DFT results

LaTh3Zn2 (Fmm2) by PET-MAD-S 1.6 (machine-learned potential) -> Voigt–Reuss–Hill shear modulus 18.97 GPa, aggregate Young's modulus Y (VRH) 51.08 GPa, highest zone-center phonon frequency of the computed cell 142.3 cm^-1, Poisson's ratio from the Hill-averaged bulk and shear moduli 0.347, polycrystalline longitudinal elastic wave velocity v_l 2.869 km/s, S-wave velocity of the polycrystalline material 1.390 km/s
Al (Fm-3m) by PET-OMat-S (machine-learned potential) -> Voigt–Reuss–Hill shear modulus 26.90 GPa, aggregate Young's modulus Y (VRH) 72.20 GPa, elastic stiffness c11 104.9 GPa, elastic stiffness c12 61.80 GPa, elastic stiffness c44 31.21 GPa, Poisson's ratio from the Hill-averaged bulk and shear moduli 0.342; vs expt.: shear modulus = 26.1 GPa (293 K), Young's modulus = 68.9 GPa (wire), C11 = 108 GPa (fcc, single crystal, 298 K), C12 = 63 GPa (single crystal, 300 K), C44 = 28 GPa (fcc, single crystal, 300 K, literature measurements), Poisson's ratio = 0.33 (fcc)
Mg3ZnSe3S (P4/mmm) by PBEsol -> Voigt–Reuss–Hill shear modulus 45.83 GPa, aggregate Young's modulus Y (VRH) 113.4 GPa
TaWGeSi3 (Amm2) by PET-OMat-S (machine-learned potential) -> Voigt–Reuss–Hill shear modulus 138.6 GPa, aggregate Young's modulus Y (VRH) 332.3 GPa, Poisson's ratio from the Hill-averaged bulk and shear moduli 0.199, polycrystalline longitudinal elastic wave velocity v_l 6.107 km/s, S-wave velocity of the polycrystalline material 3.746 km/s, elastic Debye temperature θ_D 503.5 K
beta-Y2Si2O7 (C2/m) by MACE-MPA-0 (machine-learned potential) -> Voigt–Reuss–Hill shear modulus 57.62 GPa, aggregate Young's modulus Y (VRH) 151.0 GPa, Poisson's ratio from the Hill-averaged bulk and shear moduli 0.310, polycrystalline longitudinal elastic wave velocity v_l 7.348 km/s, S-wave velocity of the polycrystalline material 3.853 km/s, elastic Debye temperature θ_D 539.4 K; vs expt.: shear modulus = 65 GPa, Young's modulus = 188 GPa (beta (type C), ceramic, 300 K, nanoindentation), Poisson's ratio = 0.32
Co3Pd2 (C2/m) by SevenNet-0 (machine-learned potential) -> Voigt–Reuss–Hill shear modulus 38.86 GPa, aggregate Young's modulus Y (VRH) 108.3 GPa, Poisson's ratio from the Hill-averaged bulk and shear moduli 0.393, polycrystalline longitudinal elastic wave velocity v_l 4.715 km/s, S-wave velocity of the polycrystalline material 1.976 km/s, elastic Debye temperature θ_D 283.0 K
cubic CaRbF3 by PET-MAD-S 1.6+D3(BJ) (machine-learned potential) -> Voigt–Reuss–Hill shear modulus 27.42 GPa, aggregate Young's modulus Y (VRH) 70.62 GPa, elastic stiffness c11 122.8 GPa, elastic stiffness c12 21.76 GPa, elastic stiffness c44 17.76 GPa, Poisson's ratio from the Hill-averaged bulk and shear moduli 0.288; vs expt.: shear modulus = 27.28 GPa (cubic perovskite, 298 K, Hill average of measured single-crystal elastic constants, ultrasonic pulse), Poisson's ratio = 0.27 (cubic perovskite, 298 K, Hill average of measured single-crystal elastic constants, ultrasonic pulse)
YTaC2 (R-3m) by PET-OMAD-S (machine-learned potential) -> Voigt–Reuss–Hill shear modulus 162.8 GPa, aggregate Young's modulus Y (VRH) 391.6 GPa, elastic stiffness c11 434.1 GPa, elastic stiffness c12 117.5 GPa, elastic stiffness c13 114.0 GPa, elastic stiffness c33 418.0 GPa